Computed values

2H-molybdenum ditelluride (P6<sub>3</sub>/mmc, #194), selenium replacing tellurium, 2.78% Se by LDA -> calculated largest E<sub>g</sub> near the Fermi energy 0.736 eV, calculated E<sub>gap</sub> (HOMO-LUMO) 0.736 eV [experiment: undoped MoTe2 (P63/mmc): band gap 1.0 eV (single crystal, resistivity versus temperature)]
Al7 As5 In1 P3 (Cm, #8) by LDA -> calculated largest E<sub>g</sub> near the Fermi energy 1.444 eV, calculated E<sub>gap</sub> (HOMO-LUMO) 1.444 eV
As1 Ga4 In3 P6 (Cm, #8), neutral arsenic on the gallium site (site 4 of 4), 28-atom cell by r2SCAN+D3(BJ) -> calculated largest E<sub>g</sub> near the Fermi energy 0.391 eV, calculated E<sub>gap</sub> (HOMO-LUMO) 0.391 eV
Ba2 Bi2 O2 Te3 (C2/m, #12) by DD-r2SCANH -> calculated largest E<sub>g</sub> near the Fermi energy 1.871 eV, calculated E<sub>gap</sub> (HOMO-LUMO) 1.871 eV
Zr2Sn2PtS10 (P-3m1), neutral S vacancy (site 2 of 5), 45-atom cell by HSE06+D3(BJ) -> calculated largest E<sub>g</sub> near the Fermi energy 0.432 eV, calculated E<sub>gap</sub> (HOMO-LUMO) 0.432 eV
F1 Na3 Te1 (R-3m, #166), antimony replacing tellurium, 1 in 7 by HSE06 -> calculated largest E<sub>g</sub> near the Fermi energy 1.886 eV, calculated E<sub>gap</sub> (HOMO-LUMO) 0.792 eV, total spin magnetic moment of the cell 1 μ_B, largest single-site spin moment (m<sub>max</sub>) 0.434 μ_B
tetragonal Ba<sub>2</sub>CoSi<sub>2</sub>O<sub>7</sub> by HSE06 -> calculated largest E<sub>g</sub> near the Fermi energy 4.583 eV, calculated E<sub>gap</sub> (HOMO-LUMO) 4.583 eV, largest single-site spin moment (m<sub>max</sub>) 2.636 μ_B
Cl6 Cs1 La1 Mn1 (P312, #149), antimony replacing manganese, 1 in 6 by HSE06 -> calculated largest E<sub>g</sub> near the Fermi energy 2.599 eV, calculated E<sub>gap</sub> (HOMO-LUMO) 0.961 eV, total spin magnetic moment of the cell 26 μ_B, largest single-site spin moment (m<sub>max</sub>) 4.580 μ_B
As3 Ge2 Mg2 P1 (C2, #5), indium replacing germanium, 1 in 8 by LDA -> calculated largest E<sub>g</sub> near the Fermi energy 0.790 eV, calculated E<sub>gap</sub> (HOMO-LUMO) 0.000 eV
zinc-blende GaAs (F-43m) by LDA -> calculated largest E<sub>g</sub> near the Fermi energy 0.307 eV, calculated E<sub>gap</sub> (HOMO-LUMO) 0.307 eV [experiment: band gap 1.42 eV (cubic, direct)]
cesium copper tribromide (CsCuBr<sub>3</sub>) (C222<sub>1</sub>, #20), neutral vacancy on the cesium sublattice (18-fold site), 40-atom cell by r2SCAN (remark: doubtful: a missing or small moment may come from starting with too little spin, or none) -> calculated largest E<sub>g</sub> near the Fermi energy 0.341 eV, calculated E<sub>gap</sub> (HOMO-LUMO) 0.000 eV [experiment: undoped CsCuBr3 (orthorhombic, face-sharing octahedral dimers, C2221): band gap 1.8 eV (powder, 300 K, diffuse reflectance UV-Vis)]
SiO2 (C2/m), Pd substituting for Si (site 1 of 2), 1 in 12 by PBEsol (remark: doubtful: it relaxed to a cell whose proportions differ from the given one's by over 8%) -> calculated largest E<sub>g</sub> near the Fermi energy 2.795 eV, calculated E<sub>gap</sub> (HOMO-LUMO) 0.281 eV [experiment: undoped SiO2 (quartz, P3121): band gap 9.0 eV (approximate)]